SiS2 [P6322] by rev-vdW-DF2 => lowest optical phonon at the zone centre (negative if imaginary) -179.9 cm⁻¹
InTaO$_{4}$ [#12], +1.5% uniaxial strain along [010] by GGA-PBEsol => lowest optical phonon at the zone centre (negative if imaginary) 58.75 cm⁻¹, mean electronic relative permittivity 4.281, long-wavelength refractive index (mean over directions) 2.069
HfTe$_{2}$ [#186], +2% biaxial strain in the (0001) plane, other dimensions held by r2SCAN+rVV10 => lowest optical phonon at the zone centre (negative if imaginary) 14.91 cm⁻¹
HfSn$_{2}$GeO$_{8}$ [#35] by GGA-PBEsol => lowest optical phonon at the zone centre (negative if imaginary) 90.98 cm⁻¹, mean electronic relative permittivity 4.672, long-wavelength refractive index (mean over directions) 2.162
chalcopyrite AgAlTe$_{2}$ by GGA-PBEsol => lowest optical phonon at the zone centre (negative if imaginary) 32.45 cm⁻¹, mean lattice thermal conductivity at 300 K 2.416 W/(m K), lattice thermal conductivity across the c axis at 300 K 2.473 W/(m K), lattice thermal conductivity along the c axis at 300 K 2.301 W/(m K), mean lattice thermal conductivity at 300 K with a single isotope of each element 2.429 W/(m K)
Sr$_{2}$Pd$_{3}$Ge [#166] by GGA-PBEsol => lowest optical phonon at the zone centre (negative if imaginary) 86.43 cm⁻¹, resistivity from phonons at 300 K (in the basal plane) 30.32 μΩ cm, resistivity from phonons at 300 K (along c) 14.84 μΩ cm, electron-phonon coupling constant λ 0.354, electrons' mean free path at 300 K 7.993 nm
cubic BAs, +5.4% shear strain between [110] and [001] by GGA-PBEsol => lowest optical phonon at the zone centre (negative if imaginary) 666.2 cm⁻¹, mean lattice thermal conductivity at 300 K 1133 W/(m K), mean lattice thermal conductivity at 300 K with a single isotope of each element 1303 W/(m K); vs experimental value: unstrained BAs (F-43m): thermal conductivity 1500 W/(m K) (295 K, nanosecond TDTR)
Au2CrO2 [P-3m1], +1% biaxial strain in the (0001) plane by CHGNet 0.3.0 (machine-learned potential) => lowest optical phonon at the zone centre (negative if imaginary) -33.77 cm⁻¹
BeZnS2 [Pmn21] by SevenNet-l3i5 (machine-learned potential) => lowest optical phonon at the zone centre (negative if imaginary) 85.02 cm⁻¹
ScZrN$_{2}$ [#123], -1.5% uniaxial strain along [110], other dimensions held by PET-OMAD-S (machine-learned potential) => lowest optical phonon at the zone centre (negative if imaginary) 243.2 cm⁻¹
RbNa$_{2}$Sc$_{3}$S$_{6}$ [#8], on the lattice of RbNa2Sc3Se6 by PET-OMAD-S (machine-learned potential) (remark: doubtful: a control may not isolate what it is meant to, or may not be quite as described) => lowest optical phonon at the zone centre (negative if imaginary) 57.10 cm⁻¹
AgInSe$_{2}$ [#166] by PET-OMAD-S (machine-learned potential) => lowest optical phonon at the zone centre (negative if imaginary) 64.30 cm⁻¹
ZnIn$_{2}$ [#140] by vdW-DF-cx => lowest optical phonon at the zone centre (negative if imaginary) 59.47 cm⁻¹
MgHg$_{3}$ZnTe$_{5}$ [#160], -1.2% uniaxial strain along [11-20] by MACE-MPA-0 (machine-learned potential) => lowest optical phonon at the zone centre (negative if imaginary) 18.79 cm⁻¹
BaZnSbH [#156] by MACE-MPA-0+D3(BJ) (machine-learned potential) => lowest optical phonon at the zone centre (negative if imaginary) 99.66 cm⁻¹
Cs$_{2}$K$_{2}$Mg$_{4}$SbAs$_{3}$ [#107], +1.5% biaxial strain in the (001) plane by PET-OMAD-S (machine-learned potential) => lowest optical phonon at the zone centre (negative if imaginary) 50.82 cm⁻¹